Calculated properties

## Ga4TeSeS2 (Cm), two-dimensional structure, 1L nanosheet
HSE06@PBE results
computed direct band gap: 2.177 eV

## MoSeTe (P-6m2), Bi substituting for Te, 1 of 8 replaced
optB88-vdW results
remark: doubtful: the moment doesn't fit the electron count, so bands are partly filled on this k-mesh
computed highest occupied to lowest unoccupied eigenvalue gap: 0.000 eV

## Tl3AsSeS2 (Cm)
PBE results
density ρ: 6.551 g/cm3
nearest-neighbor distance averaged over all atoms: 2.629 Å
lattice parameter a: 7.291 Å
b lattice parameter: 10.55 Å
unit-cell parameter c: 6.153 Å
cell angle beta (conventional cell): 117.1 deg

## 2H-carborundum(10-10) (P63mc), 8.0 Å slab, dangling bonds saturated with H
PBEsol+D3(BJ) results
conduction band minimum below the vacuum level: 2.11 eV

## ordered W0.5Mo0.5S2 (Pmmn)
HSEsol results
computed energy gap: 1.34 eV
experimental value: W0.5Mo0.5S2 (alloy, P63/mmc): band gap 1.4 eV (photoluminescence at ambient conditions)

## brucite MgH2O2 (P-3m1), two-dimensional structure, 5 monolayers
PBEsol+D3 results
directionally averaged hole effective mass (harmonic mean): 0.983 mₑ

## calcium zinc nitride (Ca2ZnN2) (I4/mmm), (100) surface plane, 8.9 Å thick film
PBE+D3(BJ) results
vacuum work function: 3.08 eV

## Y2HfSiO7 (Cm)
PBEsol results
lattice parameter a: 6.781 Å
b lattice parameter: 9.188 Å
unit-cell parameter c: 5.177 Å